We ran HSE06+D3 on RbH3C4O4Cl4 [#2] and found that its magnetization M is 0.00 Bohr magnetons per atom.

When NiPt2P6 [#58] is calculated with r²SCAN, the magnetization M is 0.00 Bohr magnetons per atom.

We ran HSE06 on NaHfBO4 [Pnma] and found that its magnetization M is 0.00 Bohr magnetons per atom.

When Tl4AgNb3O14 [#166] is calculated with r²SCAN, the magnetization M is 0.00 Bohr magnetons per atom.

When Y3NiAl3TiO12 [#206] is calculated with r²SCAN (remark: the magnetic order is undecided), the magnetization M is 0.10 Bohr magnetons per atom.

When TiSbTe [P4/nmm] is calculated with r²SCAN, the magnetization M is 0.00 Bohr magnetons per atom.

We ran HSE06 on CuZnRhO3 [#160] and found that its magnetization M is 0.00 Bohr magnetons per atom.

We ran r²SCAN+rVV10 on ordered Zr0.5Ti0.5Te [#187] and found that its magnetization M is 0.00 Bohr magnetons per atom.

We ran r²SCAN on anatase-type ZrO2 [#141] and found that its magnetization M is 0.00 Bohr magnetons per atom.

When Ca3Ag2Ga9 [#71] is calculated with OFR2, the magnetization M is 0.00 Bohr magnetons per atom.

Experimentally, Gd2C (anti-CdCl2-type layered rhombohedral, R-3m) has a saturation moment per atom of 5.2 μB (single crystal, 2 K, vibrating sample magnetometry). When Gd2C [#164] is calculated with r²SCAN, the magnetization M is 5.32 Bohr magnetons per atom.

We ran r²SCAN on half-Heusler ZrIrAs [F-43m] and found that its magnetization M is 0.00 Bohr magnetons per atom.

When Pb4PtIr3O14 [#53] is calculated with r²SCAN, the magnetization M is 0.00 Bohr magnetons per atom.

When Sc6Ni15Si7 [R3m] is calculated with r²SCAN (remark: the magnetic order is undecided), the magnetization M is 0.02 Bohr magnetons per atom.

We ran r²SCAN+rVV10 on HfOSe [P213] and found that its magnetization M is 0.00 Bohr magnetons per atom.

When LiZr6Zn7 [R-3] is calculated with r²SCAN, the magnetization M is 0.00 Bohr magnetons per atom.

When LiCrF6 [#33] is calculated with r²SCAN+U+rVV10 (remark: the magnetic order is undecided), the magnetization M is 0.12 Bohr magnetons per atom.

We ran PBEsol on Ti13Rh4Pt15N6 [#221] and found that its magnetization M is 0.00 Bohr magnetons per atom.

We ran r²SCAN on TaBe2 [Fd-3m] and found that its magnetization M is 0.00 Bohr magnetons per atom.

We ran r²SCAN on TiV2C2 [#71] and found that its magnetization M is 0.00 Bohr magnetons per atom.

We ran HSEsol on normal spinel Mg2SnO4 and found that its magnetization M is 0.00 Bohr magnetons per atom.

We ran r²SCAN+rVV10 on W3Te2Se4 [#156] and found that its magnetization M is 0.00 Bohr magnetons per atom.

We ran r²SCAN+rVV10 on Pd3Cu2Au4Sn [#166] and found that its magnetization M is 0.00 Bohr magnetons per atom.

When ordered Ga0.75Al1.25O3 [#146] is calculated with r²SCAN, the magnetization M is 0.00 Bohr magnetons per atom.